DFT results

With LDA, we obtain for LaAuSb2 in P4/nmm a D(E) averaged from about 0.2 eV below to about 0.2 eV above E_F of 0.307 states/eV per atom.
With AM05, we obtain for Co3Ni4Cu3 in P3m1 a D(E) averaged from about 0.2 eV below to about 0.2 eV above E_F of 0.964 states/eV per atom, a near-E_F spin polarization of -57.72 % and a largest single-site spin moment (m_max) of 1.724 Bohr magnetons.
With r²SCAN+rVV10, we obtain for PtSi (platinum silicide) in P6_3mc a D(E) averaged from about 0.2 eV below to about 0.2 eV above E_F of 0.304 states/eV per atom, an average electron speed at the Fermi level of 9.855 10⁵ m/s and a relative energy E_rel (reference: Pnma structure) of 314.9 meV per atom.
With r²SCAN+rVV10, we obtain for ZrTe2 (zirconium ditelluride) in P-3m1 (+2.25% equibiaxial strain in (0001)) a D(E) averaged from about 0.2 eV below to about 0.2 eV above E_F of 0.157 states/eV per atom, an average electron speed at the Fermi level of 3.320 10⁵ m/s, an energy relative to the unstrained structure of 7.967 meV per atom and an average in-plane stress (tensile positive) of 1.772 GPa.
Calculations on HfTe2 (hafnium ditelluride) in P-3m1 with vdW-DF-cx yield a D(E) averaged from about 0.2 eV below to about 0.2 eV above E_F of 0.284 states/eV per atom.
Calculations on Ti3Sn in Pm-3m with WC yield a D(E) averaged from about 0.2 eV below to about 0.2 eV above E_F of 1.428 states/eV per atom and an average electron speed at the Fermi level of 1.976 10⁵ m/s.
With PBE+D3(BJ), we obtain for PdTeSe in P3m1 (-1.5% biaxial strain in the (0001) plane) a D(E) averaged from about 0.2 eV below to about 0.2 eV above E_F of 0.469 states/eV per atom, an energy relative to the unstrained structure of 3.788 meV per atom and an average in-plane stress (tensile positive) of -1.890 GPa.
Calculations on Cu4In in P-6m2 with GGA-PBE yield a D(E) averaged from about 0.2 eV below to about 0.2 eV above E_F of 0.277 states/eV per atom.
With GGA-PBE, we obtain for MnAl3O6 in R3 a D(E) averaged from about 0.2 eV below to about 0.2 eV above E_F of 0.441 states/eV per atom, a near-E_F spin polarization of 100 % and a largest single-site spin moment (m_max) of 3.656 Bohr magnetons.
Calculations on α-Sn in Fd-3m (+0.5% biaxial strain in the (111) plane) with RPBE yield a D(E) averaged from about 0.2 eV below to about 0.2 eV above E_F of 0.042 states/eV per atom.
With GGA-PBE, we obtain for LaSc2N3 in P-3m1 (lattice fixed to that of YSc2N3) (remark: doubtful) a D(E) averaged from about 0.2 eV below to about 0.2 eV above E_F of 0.070 states/eV per atom.
With optB86b-vdW, we obtain for MnAu2 in I4/mmm (+2.4% biaxial strain in (001), no Poisson relaxation) a D(E) averaged from about 0.2 eV below to about 0.2 eV above E_F of 0.358 states/eV per atom, an average electron speed at the Fermi level of 7.479 10⁵ m/s, a near-E_F spin polarization of -11.13 %, a largest single-site spin moment (m_max) of 3.860 Bohr magnetons, an energy relative to the unstrained structure of 15.34 meV per atom and an average in-plane stress (tensile positive) of 5.948 GPa. In experiments on unstrained MnAu2 (I4/mmm), the ordered moment is 3.6 μB (powder, for Mn, 0 K, neutron diffraction).